First-principles data

LaLuO$_3$ [P$\bar{6}$m2, no. 187] was studied in DFT-LDA, where its computed smallest direct gap equals 1.778 eV. In experiments on LaLuO3 (Pnma), the optical gap is 5.6 eV (at an unstated temperature, on a single crystal).

zeta′-Au$_5$Sn was studied in OFR2, where its volume equals 18.0 Å³ per atom. Experiment gives it a volume of 17.88 Å³/atom (diffraction).

AgIn2PSe2 [I-4m2] was studied in DFT-LDA (remark: without LO-TO splitting), where its highest zone-center phonon equals 318 cm⁻¹.

In$_2$GaAsSb$_2$ [P$\bar{4}$m2, no. 115] (pressurized to 8 GPa) was studied in r²SCAN, where its change in volume equals -11.33 %.

Within DFT-LDA, ordered Ge$_{0.5}$Si$_{2.5}$C [Amm2, no. 38] (lattice parameters set to SnSi$_5$C$_2$ values) is found to have a density of states within about 0.2 eV of the Fermi level of 0.212 states/eV per atom.

Within r²SCAN+D3(BJ), Ca$_2$Rh$_3$As [R$\bar{3}$m, no. 166] is found to have a density of states within about 0.2 eV of the Fermi level of 0.473 states/eV per atom.

Cu$_2$Ga$_2$Sn [P$\bar{3}$m1, no. 164] was studied in GGA-PBEsol, where its lowest optical phonon at the zone centre (negative if imaginary) equals 70.54 cm⁻¹.

Within GGA-PBEsol, Fe4Ir [I4/m] (+3% uniaxial strain along [110]) is found to have a magnetic moment of 2.05 μB per atom.

Within DFT-LDA, Sc$_3$InB$_4$ [Pmmm, no. 47] is found to have a density of states within about 0.2 eV of the Fermi level of 0.389 states/eV per atom.

Within r²SCAN, ScZrPd$_4$Ga$_2$ [P$\bar{6}$m2, no. 187] is found to have a formation energy of -0.83 eV per atom.

Within HSE, zinc-blende InP [F-43m] (+3.6% shear strain between [110] and [001]) is found to have a computed smallest direct gap of 1.256 eV. In experiments on unstrained InP (zincblende, F-43m), the band gap is 1.42 eV (direct).

K$_2$RbScI$_6$ [R3, no. 146] was studied in SevenNet-l3i5 (machine-learned potential), where its bulk modulus equals 7 GPa.

ordered Sn$_{0.5}$Ge$_{0.5}$AsSe [Pnna, no. 52] was studied in rVV10, where its shear modulus (Hill average) equals 10.76 GPa, its Young's modulus (Hill average) equals 28.38 GPa, its highest zone-centre vibration of the computed cell equals 274.7 cm⁻¹, its energy of mixing from GeAsSe and SnAsSe in the Pnna structure equals 6.668 meV/atom and its Poisson's ratio (Hill average) equals 0.318.

In3AlP3As [Amm2] (-2.4% biaxial strain in the (010) plane) was studied in SCAN+rVV10, where its volume equals 23.9 Å³ per atom.

AlNbO$_4$ [I4$_1$md, no. 109] (+2.25% shear, axes [001] and [100]) was studied in HSE, where its mean distance to the nearest neighbour equals 1.886 Å, its shortest distance from Nb to its first shell of neighbours equals 1.901 Å and its longest distance from Nb to its first shell of neighbours equals 2.087 Å.

Within GGA-PBEsol, TlIn$_3$Br$_4$ [Cmmm, no. 65] (remark: doubtful) is found to have an electron effective mass of 0.24 electron masses.

NiCu2 [P-3m1] (+2.25% uniaxial strain along [11-20]) was studied in OFR2, where its density of states within about 0.2 eV of the Fermi level equals 0.595 states/eV per atom, its mean Fermi velocity equals 4.753 10⁵ m/s, its energy relative to the unstrained cell equals 3.455 meV/atom and its uniaxial stress, positive in tension equals 4.096 GPa.

Na$_7$SbO$_6$ [R3, no. 146] was studied in DFT-LDA, where its computed band gap equals 1.87 eV.

HfGa2 [P6/mmm] was studied in r²SCAN, where its density of states within about 0.2 eV of the Fermi level equals 0.148 states/eV per atom and its mean Fermi velocity equals 5.892 10⁵ m/s.

CdAl$_2$SeTe$_3$ [P1, no. 1] was studied in DFT-LDA, where its volume equals 29.4 Å³ per atom.

Within r²SCAN, Mn2AuGe [P4/mmm] is found to have a computed band gap of 0.00 eV.

AgCoS$_2$ [R$\bar{3}$m, no. 166] was studied in r²SCAN, where its volume equals 17.2 Å³ per atom.

Within SevenNet-0 (machine-learned potential), Hf2TiRu3Fe3Sn3 [Imm2] (on the lattice of Hf2TiRu3Fe3Ge3) (remark: without LO-TO splitting) is found to have a highest zone-center phonon of 262 cm⁻¹.

Ga$_6$SbAs$_5$ [Cm, no. 8] was studied in GGA-PBEsol (remark: without LO-TO splitting), where its highest zone-center phonon equals 265 cm⁻¹.